Within r2SCAN, cubic K2SbNbO6 (Fm-3m) is found to have a m_e* of 0.34 m_e. CsCl-type LiPd (Pm-3m) was studied in PBEsol, where its V/N equals 12.7 A^3/atom. In experiments on LiPd (Pm-3m), the volume is 13.31 Å³/atom (diffraction). Within r2SCAN, LaMg3 (Fm-3m) is found to have a computed band gap E_g of 0.00 eV. Experiment gives it a band gap of 0 eV (a metal, no gap). triclinic Hf4SO7 (P1) (+1% uniaxial deformation along [010]) was studied in SevenNet-l3i5 (machine-learned potential), where its strain energy E_s equals 0.608 meV/atom and its uniaxial stress (+ tensile, − compressive) equals 1.628 GPa.